Calculated properties

NiAg2Cu2Ir2 [P1], ordering with P1 symmetry, 46% of pairs unlike by MACE-MPA-0 (machine-learned potential) -> V/N 14 A^3/atom
ordered InTe0.5Se0.5 [P-6m2] by PET-OMat-S+D3(BJ) (machine-learned potential) -> C44 7.51 GPa, Poisson's ratio νH in the Hill approximation 0.299
ZrNbSe4 [P2/m], -3% strain applied along the [001] axis by GFN1-xTB (tight binding) (remark: doubtful: it relaxed to a cell whose proportions differ from the given one's by over 8%) -> V/N 20 A^3/atom
RuNi3 [Pm-3m] by WC -> enthalpy of formation 0.2 eV/atom
hcp Co [P63/mmc], spins up-up-down-down by DFT (PBEsol) -> net spin moment 0.0 μ_B/atom; vs measured: Co (P63/mmc): saturation moment per atom 1.72 μB (bulk)
Mn2VS4 [C2/m] by TM -> net spin moment 0.8 μ_B/atom
C5H5FAtN [P21/m] by HSE06+D3 -> calculated band gap 2.7 eV
PbMnC2O6 [R-3m] by DFT (PBEsol) -> enthalpy of formation -1.4 eV/atom
CuSbAs2 [I-42d], -3% (001) biaxial strain by HSE06 hybrid DFT -> calculated band gap 0.0 eV
MnPtCu2 [P4/mmm] by vdW-DF -> V/N 14 A^3/atom
GdNi2P2 [I4/mmm], +1.6% strain applied along the [100] axis by MACE-MPA-0 (machine-learned potential) -> strain energy 2.483 meV/atom, σ (uniaxial, tension positive) 3.442 GPa
LaB4C4 [P-6m2], +2.4% (0001) biaxial strain by HSE06 hybrid DFT -> calculated band gap 0.0 eV
Al5N3As2 [I4/mmm] by HSE06 hybrid DFT (remark: doubtful: it includes the strain energy of another functional's geometry) -> enthalpy of formation -0.3 eV/atom
Ga2AlPAs2 [Imm2], -1% (010) biaxial strain by DFT (PBEsol) (remark: doubtful) -> mean clamped-ion dielectric constant 11.35, orientationally averaged refractive index in the long-wavelength limit 3.369
Ta2FeIr2NiZn2 [P-4m2] by DFT (PBEsol) -> V/N 14 A^3/atom
body-centered cubic columbium, +1.8% shear deformation between [110] and [001] by vdW-DF-C09 (remark: doubtful: differences from other cells or methods may come from unequal k-meshes, smearings or other settings) -> strain energy 0.380 meV/atom, τ 0.354 GPa
TiNbCo5Pt [Pmm2] by DFT-LDA -> enthalpy of formation -0.4 eV/atom
YSc2Pd3 [P4/mmm], -0.8% biaxial strain in the (001) plane by vdW-DF-C09 -> density of states N(E) averaged over approximately EF ± 0.2 eV 0.683 states/eV per atom
Ir4Co [R-3m] by r2SCAN meta-GGA -> density of states N(E) averaged over approximately EF ± 0.2 eV 0.939 states/eV per atom, spin polarisation of the electronic states near the Fermi level -15.13 %, maximum spin magnetic moment on a single atom 1.944 μB
Ca5Ga4Sn [P4/mmm] by r2SCAN meta-GGA -> V/N 25 A^3/atom
GdPd2Ga3 [P6/mmm] by PBEsol+SOC -> density of states N(E) averaged over approximately EF ± 0.2 eV 0.418 states/eV per atom, maximum spin magnetic moment on a single atom 6.753 μB, max. abs. orbital moment on a single atom 0.056 μB
stannite-type copper cadmium tin selenide, -2% strain applied along the [100] axis by HSE06 hybrid DFT -> calculated minimum vertical band gap 0.613 eV; vs measured: unstrained Cu2CdSnSe4 (tetragonal, I-42m): band gap 0.96 eV
C26H10N4 [P-1], under 4 GPa pressure by SCC-DFTB+LJ (tight binding) -> calculated band gap 1.0 eV
Cs2PbHfSe4 [P2/m] by DFT (PBEsol) -> ⟨dNN⟩ (Cs site, 6-fold coordination) 3.542 Å
MnPd3Co3Pt [P4mm] by PET-OMat-S (machine-learned potential) -> C44 89.39 GPa, Poisson's ratio νH in the Hill approximation 0.295, aggregate compressional wave velocity VP 4.512 km s⁻¹, S-wave velocity of the polycrystalline material 2.433 km s⁻¹, Debye temperature from elastic constants 338.6 K
β′-TaRu, +1.5% strain applied along the [001] axis by DFT (PBEsol) -> V/N 16 A^3/atom; vs measured: unstrained TaRu (P4/mmm): volume 15.79 Å³/atom (diffraction)
Au2CuSb [P4/mmm] by HSE06 hybrid DFT (remark: doubtful: it includes the strain energy of another functional's geometry) -> enthalpy of formation 0.1 eV/atom
Cd6ZnS2Se5 [R3m], -2.4% (0001) biaxial strain by Stillinger-Weber (force field) -> V/N 25 A^3/atom
CSe2 [P42/mnm], at 3 GPa by rVV10 (remark: doubtful) -> directional harmonic mean hole mass ⟨1/mh*⟩⁻¹ 0.520 mₑ
WSbBi [I4/mmm], +0.8% strain applied along the [001] axis by SG4 -> density of states N(E) averaged over approximately EF ± 0.2 eV 0.457 states/eV per atom
AuCu2Li [I-4m2], +2.4% biaxial strain in the (110) plane, other dimensions held by HSE06 hybrid DFT -> density of states N(E) averaged over approximately EF ± 0.2 eV 0.224 states/eV per atom, mean Fermi speed 11.83 10⁵ m/s
Bi2GeO5 [Cmc21] by mBJ -> median photon energy of the optical transitions 7.756 eV